Computed values

As₃Al₃N₄Sb₂ [P3m1, trigonal] was studied in rev-vdW-DF2, where its volume equals 16 Å³/atom. Within r²SCAN, SiGe [P3̄m1, trigonal] is found to have a volume of 21 Å³/atom. TlAlAs2 [P4/mmm] (at 4.5 GPa) was studied in revPBE, where its volume equals 22 Å³/atom. Within PBEsol, α-trigermanium tetranitride (uniaxial strain ∥ [0001]: +1.2%) is found to have a volume of 13 Å³/atom. Ti2NbN3 [P-3m1] was studied in BLYP, where its volume equals 10 Å³/atom. Within rev-vdW-DF2, SnReSe₄ [P2/m, monoclinic] is found to have a volume of 23 Å³/atom. ZnTe (zinc telluride) (pressure: 3 GPa) was studied in PBEsol, where its volume equals 26 Å³/atom. Experimentally, ZnTe (F-43m) at ambient pressure has a volume of 28.22 Å³/atom (diffraction). Na₂HgI₄ [I4̄, tetragonal] was studied in PBEsol, where its volume equals 42 Å³/atom. TeCl2 [P42/mnm] was studied in MACE-MPA-0+D3(BJ) (machine-learned potential), where its volume equals 35 Å³/atom. rhombohedral tetraaluminium tricarbide [R3̄m, rhombohedral] ((0001)-plane biaxial strain: -0.8%) was studied in PET-OMat-S (machine-learned potential), where its volume equals 11 Å³/atom. In experiments on unstrained Al4C3 (R-3m), the volume is 11.42 Å³/atom (diffraction). Within LDA, Li6CdCl8 [Fm-3m] is found to have a volume of 17 Å³/atom. Within PBEsol, KTiPI [R3m] is found to have a volume of 26 Å³/atom. LiCoTi₂F₁₁ [C2/m, monoclinic] was studied in PBE+U, where its volume equals 12 Å³/atom. Al₂NP [P6̄m2, hexagonal] was studied in PBE+D3(BJ), where its volume equals 19 Å³/atom. W₂MoGeSi₅ [Cm, monoclinic] (uniaxial strain ∥ [001]: -1.5%) was studied in PBE, where its volume equals 14 Å³/atom. Ni₃Cu₃InBi [Pm, monoclinic] ((001)-plane biaxial strain: +0.5%) was studied in LDA, where its volume equals 13 Å³/atom.